{"formula": "GaSn2Bi(110) surface", "sg": "I-42d", "case": "4.5 Å slab", "xc": "DFT-PBEsol", "calculated band gap [eV]": 0.00}
{"formula": "Fr2SnI4", "case": "slab cut parallel to the (100) plane, film thickness ~12 Å, plane indexed on the ordered lattice", "xc": "DFT-PBEsol", "lattice constant a [Å]": 6.139, "lattice constant b [Å]": 19.17, "mean distance to the nearest neighbour [Å]": 3.266, "height between the outermost atoms [Å]": 9.411}
{"formula": "Zr3NbGa2C2", "sg": "P3m1", "xc": "PET-OMAD-S (machine-learned potential)", "shear modulus (Hill average) [GPa]": 84.01, "Young's modulus (Hill average) [GPa]": 207.9, "elastic constant C11 [GPa]": 241.5, "elastic constant C12 [GPa]": 74.42, "elastic constant C13 [GPa]": 85.15, "elastic constant C33 [GPa]": 216.2}
{"formula": "ScPd5Te", "sg": "P4/mmm", "case": "v_Sc^0 center, relative to the pure elements, supercell of 28 atoms", "xc": "r2SCAN+rVV10", "remark": "doubtful: it includes the strain energy of another functional's geometry", "formation energy [eV]": 4.43}
{"formula": "La3NiIr2Zn3", "sg": "P-62m", "xc": "DFT-r2SCAN", "density [g/cm³]": 9.499, "mean distance to the nearest neighbour [Å]": 2.781, "lattice constant a [Å]": 7.329, "lattice constant c [Å]": 3.968, "mean distance from Ir to its 6 nearest neighbours [Å]": 2.949, "mean distance from Ni to its 6 nearest neighbours [Å]": 2.567}
{"formula": "MnPtNi4", "sg": "P2/m", "xc": "DFT-PBEsol", "density of states within about 0.4 eV of the Fermi level [states/eV per atom]": 1.215, "spin polarisation near the Fermi level [%]": -20.33, "shear modulus (Hill average) [GPa]": 107.1, "Young's modulus (Hill average) [GPa]": 276.6, "largest spin moment on one atom [μB]": 3.250, "Poisson's ratio (Hill average)": 0.292}
{"formula": "MgHgZnS3(010) surface", "sg": "Imm2", "case": "8.0 Å slab", "xc": "mTASK", "ionization energy [eV]": 5.89}
{"formula": "Ti2TaMoPt4Al8", "sg": "Fmm2", "xc": "EAM (force field)", "volume [Å³/atom]": 16.2}
{"formula": "Nb4ZnC2P", "sg": "P-6m2", "case": "Ga_Zn center, 1 out of 4", "xc": "LDA+SOC", "density of states within about 0.4 eV of the Fermi level [states/eV per atom]": 0.359}
{"formula": "ScInF4", "sg": "P-1", "case": "Ga_Sc center, 1 out of 6", "xc": "DFT (LDA)", "remark": "doubtful: it includes the strain energy of another functional's geometry", "substitution energy [eV]": 5.38}
{"formula": "Ta3Mo", "sg": "Imma", "xc": "EAM (force field)", "volume [Å³/atom]": 17.3}
{"formula": "LiYS2(100) surface", "sg": "I41/amd", "case": "10.8 Å slab", "xc": "DFT-HSE06", "calculated smallest direct gap [eV]": 3.079}
{"formula": "AgCdGaTe3(010) surface", "sg": "Cm", "case": "8.9 Å slab", "xc": "DFT-PBEsol", "ionization energy [eV]": 5.09}
{"formula": "MgAl10O16", "sg": "R3m", "case": "v_O^0 center (site 4 of 8), relative to the pure elements, supercell of 27 atoms", "xc": "DFT-r2SCAN", "formation energy [eV]": 7.22}
{"formula": "Ca2RhZn3", "sg": "P63/mmc", "xc": "DFT-r2SCAN", "density of states within about 0.4 eV of the Fermi level [states/eV per atom]": 0.485}
{"formula": "NbNi8", "case": "slab cut parallel to the (100) plane, thickness ≈ 11 Å, indexed as {110} in the underlying cubic cell, Pd substituted for the outermost Ni", "xc": "DFT-HSE06", "density of states within about 0.2 eV of the Fermi level [states/eV per atom]": 0.275, "spin polarisation near the Fermi level [%]": -25.82, "largest spin moment on one atom [μB]": 0.827}
{"formula": "Ti2TaAl9", "sg": "Fmmm", "case": "v_Ti^0 center, relative to the pure elements, supercell of 36 atoms", "xc": "PET-MAD-S 1.6 (machine-learned potential)", "formation energy [eV]": 2.75}
{"formula": "ordered Mg0.25Hg0.25Zn0.5Te", "sg": "I-42m", "xc": "DFT-PBEsol", "hole mass (harmonic mean over directions) [m_e]": 0.189}
{"formula": "Pd3AuSn2Sb6", "sg": "R-3", "xc": "HSEsol", "density of states within about 0.4 eV of the Fermi level [states/eV per atom]": 0.359}
{"formula": "Y6GaAs2Se3", "sg": "C2/m", "case": "As_Se^0 center (site 1 of 2), relative to the pure elements, supercell of 36 atoms", "xc": "DFT-HSE06", "remark": "doubtful: it includes the strain energy of another functional's geometry", "formation energy [eV]": 0.56}
{"formula": "Ca4AuZn", "sg": "P4/mmm", "xc": "TM", "density of states within about 0.4 eV of the Fermi level [states/eV per atom]": 0.803}
{"formula": "CrB-type SrGe(001) surface", "sg": "Cmcm", "case": "18.6 Å slab", "xc": "DFT-PBEsol", "calculated band gap [eV]": 0.00}
{"formula": "SrPtGe(001) surface", "sg": "P213", "case": "9.9 Å slab", "xc": "HISS", "work function [eV]": 3.32}
{"formula": "CdO(0001) surface", "sg": "P63/m", "case": "5.6 Å slab", "xc": "DFT-HSE06", "electron affinity [eV]": 4.00}
{"formula": "Gd6MoO12", "sg": "R-3", "case": "N_O center (next to 4 Gd), 8.33% N-doped", "xc": "revM06", "remark": "doubtful", "calculated widest gap near the Fermi level [eV]": 3.840, "calculated gap between filled and empty levels [eV]": 3.840, "net spin moment of the cell [μB]": 41, "largest spin moment on one atom [μB]": 6.919}
{"formula": "ordered W0.75Mo0.25(100) surface", "sg": "I4/mmm", "case": "8.9 Å slab", "xc": "DFT-r2SCAN", "work function [eV]": 4.82}
{"formula": "Cs4RbCuO2Se", "sg": "P4/mmm", "case": "Ba_Rb center, 1 out of 4", "xc": "MACE-MPA-0 (machine-learned potential)", "substitution energy [eV]": -0.87}
{"formula": "ordered HfSb0.25As0.5P0.25(11-20) surface", "sg": "P-6m2", "case": "5.6 Å slab", "xc": "DFT-PBEsol", "surface energy [J/m2]": 1.65}
{"formula": "Ti8C4N3O", "sg": "R-3m", "case": "B_C center (site 1 of 2), 1 out of 8", "xc": "DFT-PBEsol", "density of states within about 0.4 eV of the Fermi level [states/eV per atom]": 0.326}
{"formula": "Na2CdSnS4(100) surface", "sg": "I-4", "case": "12.9 Å slab", "xc": "DFT-PBEsol", "ionization energy [eV]": 5.96}
{"formula": "γ-Mg2GeO4", "xc": "AM05", "volume [Å³/atom]": 10.1, "measured": "volume = 10.01 Å³/atom (diffraction)"}
{"formula": "ordered Zr0.8Ti0.2N(110) surface", "sg": "I4/m", "case": "5.0 Å slab", "xc": "HSE03", "density of states within about 0.2 eV of the Fermi level [states/eV per atom]": 0.390}